Cu3V2CoO6 (copper vanadium cobalt oxide) (C2, No. 5) was studied in PBE+U, where its mean atomic volume equals 11.7 Å^3/atom.
the Ti-Ta-Mo-Co compound TiTa2MoCo8 (P3m1, No. 156) was studied in MACE-MPA-0 (machine-learned potential), where its mean atomic volume equals 12.5 Å^3/atom.
Al6PAs5 (P3m1) was studied in GFN1-xTB (tight binding), where its mean atomic volume equals 21.6 Å^3/atom.
the Nb-Bi compound NbBi (I4_1md, No. 109) ((001) plane strained biaxially by +0.8%) was studied in PET-MAD-S 1.6 (machine-learned potential), where its mean atomic volume equals 23.2 Å^3/atom.
AgNO3 (silver nitrate) (R3m, No. 160) was studied in PET-MAD-S 1.6+D3(BJ) (machine-learned potential), where its mean atomic volume equals 11.9 Å^3/atom. Measurements on AgNO3 (Pbca) find a volume of 12.97 Å³/atom (diffraction).
Within DFT-PBEsol, AlCu (R-3m) is found to have a mean atomic volume of 13.3 Å^3/atom. Experimentally, AlCu (C2/m) has a volume of 14.03 Å³/atom (diffraction).
Nb3MoSe8 (niobium molybdenum selenide) (Pmm2, No. 25) was studied in rev-vdW-DF2, where its mean atomic volume equals 21.6 Å^3/atom.
Within PET-OMAD-S (machine-learned potential), Sn3Si5 (Amm2) is found to have a mean atomic volume of 24.9 Å^3/atom.
Within MACE-MPA-0 (machine-learned potential), the Fe-Co compound Fe7Co (P2/m, No. 10) is found to have a mean atomic volume of 11.8 Å^3/atom.
ZrHfTa2Si2 (zirconium hafnium tantalum silicide) (Amm2, No. 38) (at 6 GPa) was studied in DFT (LDA), where its mean atomic volume equals 16.5 Å^3/atom.
Within DFT-PBE, Na2TaNbO6 (sodium tantalum niobium oxide) (R3, No. 146) ((0001) plane strained biaxially by +2%) is found to have a mean atomic volume of 12.6 Å^3/atom.
CdHgS2 (cadmium mercury sulfide) (P3m1, No. 156) was studied in MACE-MPA-0 (machine-learned potential), where its mean atomic volume equals 26.7 Å^3/atom.
orthorhombic platinum silicide (Pnma, No. 62) (+1% uniaxial strain parallel to [001]) was studied in revPBE, where its mean atomic volume equals 15.7 Å^3/atom. Experiment gives unstrained PtSi (Pnma) a volume of 14.79 Å³/atom (diffraction).
CrMo3O12 (chromium molybdenum oxide) (Pm, No. 6) (-0.5% uniaxial strain parallel to [010]) was studied in rVV10, where its mean atomic volume equals 12.7 Å^3/atom.
the La-Ag-Al compound LaAgAl3 (I4mm, No. 107) was studied in rev-vdW-DF2, where its mean atomic volume equals 21.0 Å^3/atom.
Ta4C3Si (P63/mmc) was studied in DFT-PBEsol, where its mean atomic volume equals 12.2 Å^3/atom.
Ba2ZrFeO6 (Fm-3m) was studied in MACE-MPA-0 (machine-learned potential), where its mean atomic volume equals 14.3 Å^3/atom.
Within MACE-MPA-0+D3(BJ) (machine-learned potential), YOBiS2 (P4/nmm, No. 129) is found to have a mean atomic volume of 21.1 Å^3/atom.
Within rev-vdW-DF2, Mo4SSeTe6 (Pm) (+0.75% uniaxial strain along [010]) is found to have a mean atomic volume of 24.0 Å^3/atom.
TiSi (titanium monosilicide) (Cmmm, No. 65) was studied in PET-OMAD-S (machine-learned potential), where its mean atomic volume equals 14.1 Å^3/atom.
Within PET-MAD-S 1.6 (machine-learned potential), HfTi3Si4 (Pm) (+1.5% biaxial strain in the (001) plane) is found to have a mean atomic volume of 15.7 Å^3/atom.
TiSnSe4 (titanium tin selenide) (P3m1, No. 156) ((0001) plane strained biaxially by +2%) was studied in PET-MAD-S 1.6+D3(BJ) (machine-learned potential), where its mean atomic volume equals 24.9 Å^3/atom.
Ag5CrO4 (silver chromium oxide) (Pmn2_1, No. 31) was studied in PBE+U, where its mean atomic volume equals 15.6 Å^3/atom.
SrAgSF (P4/nmm) was studied in DFT-PBEsol, where its mean atomic volume equals 18.2 Å^3/atom.
Within DFT-PBEsol, AlSbO2Se2 (Cmmm, No. 65) is found to have a mean atomic volume of 16.9 Å^3/atom.
the Co-Ag-Al compound Co2AgAl (P-6m2, No. 187) was studied in DFT-PBE, where its mean atomic volume equals 13.4 Å^3/atom.
Within rev-vdW-DF2, 2H-tungsten diselenide (at 2 GPa) is found to have a mean atomic volume of 19.8 Å^3/atom. Experimentally, WSe2 (P63/mmc) at ambient pressure has a volume of 20.26 Å³/atom (diffraction).
Au4Pb2P3Sb (Cm) (+2% uniaxial strain along [100]) was studied in DFT-PBEsol, where its mean atomic volume equals 22.9 Å^3/atom.
Within PET-OMat-S+D3(BJ) (machine-learned potential), Sn4S5Se3 (P3m1, No. 156) is found to have a mean atomic volume of 23.8 Å^3/atom.
Within PET-OMat-S (machine-learned potential), NbW2RuO8 (Cmmm) (remark: doubtful: it relaxed to a cell whose proportions differ from the given one's by over 8%) is found to have a mean atomic volume of 12.0 Å^3/atom.
GeSiSb2O (Cc, No. 9) (-2% uniaxial strain parallel to [001]) was studied in PET-OMat-S (machine-learned potential), where its mean atomic volume equals 25.1 Å^3/atom.
Within MACE-MPA-0 (machine-learned potential), Ni2Ge (dinickel germanide) (P6_3/mmc, No. 194) (at 1.5 GPa) is found to have a mean atomic volume of 11.8 Å^3/atom.